Computed values

* GaPdLa (10-10) (No. 189), 12.4 Å thick film: r2SCAN+rVV10+SOC (remark: doubtful: it includes the strain energy of another functional's geometry) surface energy 1.33 J/m²
* BaCa4Zn (P4/mmm): MGGAC density of states within about 0.2 eV of the Fermi level 1.070 states/eV per atom
* In6PAs5 (R3), neutral As vacancy (site 3 of 3), 48-atom cell, from the pure elements: r2SCAN+D4 (remark: doubtful: it includes the strain energy of another functional's geometry) defect formation energy 3.10 eV
* InGa5Te3Se3 (Cm), sheet, 1 layer: r2SCAN+D3(BJ) (remark: doubtful) electron affinity 3.48 eV
* Ga3Mn (No. 136): GGA-PBEsol energy of formation -0.19 eV per atom
* Hg2SiTe4 (No. 82), Ga_Si, 1/5 substitution: BEEF-vdW (remark: doubtful: it includes the strain energy of another functional's geometry) substitution energy -0.20 eV
* Ru5Rh2Al7 (P2/m), Si substituting for Al (site 3 of 4), 1 in 14: r2SCAN+rVV10 substitution energy -0.27 eV
* Y2Te3 (1 0 0) (No. 70), 8.6 Å thick film: AM05 ionization potential 4.75 eV
* RbO8 (P-1): r2SCAN+D3(BJ) density of states within about 0.4 eV of the Fermi level 0.268 states/eV per atom, shear modulus (Hill average) 5.55 GPa, Young's modulus (Hill average) 15.27 GPa, Poisson's ratio (Hill average) 0.376
* InGa3 (I4/mmm): PET-OMat-S (machine-learned potential) volume 21.5 Å³ per atom
* Ti3HfN4 (No. 47): r²SCAN lattice constant a 3.064 Å, lattice constant b 4.320 Å, lattice constant c 6.112 Å, density 7.762 g/cm³, mean distance to the nearest neighbour 2.132 Å, mean distance from Hf to its 6 nearest neighbours 2.178 Å
* Y2C (0 0 1) (No. 227), 12.8 Å thick film: r²SCAN work function 2.83 eV [experimental value: Y2C (R-3m): work function 2.9 eV (polycrystal, photoelectron spectroscopy)]
* Ti2CSi MAX phase, Sn_Si, 1/8 substitution: HSE (remark: doubtful: it includes the strain energy of another functional's geometry) substitution energy 0.66 eV
* Hf2VS6 (No. 162): r2SCAN+rVV10 energy of formation -1.57 eV per atom
* Pd2Co3Fe (11-20) (No. 156), 7.8 Å thick film: r²SCAN surface energy 1.87 J/m²
* 3R-InCuO2, Pt_In, 1/7 substitution: rVV10 calculated widest gap near the Fermi level 0.390 eV, calculated gap between filled and empty levels 0.000 eV
* CoNi2Cu (P4/mmm), neutral Ni-on-Co antisite, 32-atom cell, from the pure elements: MACE-MPA-0 (machine-learned potential) defect formation energy 0.06 eV
* WO2 (Fm-3m), (110) surface, 8.6 Å film: rVV10 density of states within about 0.2 eV of the Fermi level 0.970 states/eV per atom
* In4Ag (1 1 0) (No. 87), 19.5 Å thick film: optB88-vdW (remark: doubtful: the cells may differ in a second way, such as a distortion that only some of them made, so their differences needn't come from the stated change) work function 4.14 eV
* Cu3Ni2Pt (No. 156): optPBE-vdW (remark: doubtful: it includes the strain energy of another functional's geometry) energy of formation 0.04 eV per atom
* Ag2CaSr (No. 123), Y_Sr, 1/8 substitution: GGA-PBEsol density of states within about 0.4 eV of the Fermi level 0.665 states/eV per atom
* Bi2Sb4Se3Te6 (No. 8), sheet, 2-layer-thick film: TM calculated smallest direct gap 0.562 eV
* Al2Pt3La (No. 63), neutral La_Al, 24-atom supercell, referenced to the pure elements: HSE (remark: doubtful: it includes the strain energy of another functional's geometry) defect formation energy 1.96 eV
* Hf2TiN (Immm), (010) surface, 10.2 Å film: r²SCAN mean distance to the nearest neighbour 2.138 Å, distance between the film's outermost nuclei 8.545 Å, shortest distance between two atoms 1.963 Å
* NdCoSi3 (I4mm), (100) surface, 6.1 Å film: GGA-PBEsol surface energy 1.57 J/m²
* AgPd4O8 (1 1 0) (No. 12), 10.4 Å thick film: HSE12s calculated band gap 0.00 eV
* Sn5Cu10Te14I (No. 1): BEEF-vdW (remark: doubtful: the average over energy may be far from the value at the Fermi level itself, and can even change the other way) density of states within about 0.4 eV of the Fermi level 0.280 states/eV per atom
* Ta2VO6 (P42/mnm), Te substituting for Ta, 1 in 8: r²SCAN (remark: not the ground state) calculated widest gap near the Fermi level 0.409 eV, calculated gap between filled and empty levels 0.000 eV
* Bi2YLa (No. 166), Ge_Bi, 1/14 substitution: SevenNet-l3i5 (machine-learned potential) substitution energy 0.15 eV
* NbMo3S8, neutral Mo vacancy (site 2 of 3) in a sheet, 36-atom cell: HSE density of states within about 0.4 eV of the Fermi level 0.292 states/eV per atom
* Al6PtRh5 (No. 12), Pb_Al (next to 6 Al, 2 Pt and 6 Rh), 1/18 substitution: DFT-LDA density of states within about 0.4 eV of the Fermi level 0.307 states/eV per atom
* Ru6Mo (0 0 1) (No. 12), 11.9 Å thick film: r²SCAN surface energy 3.01 J/m²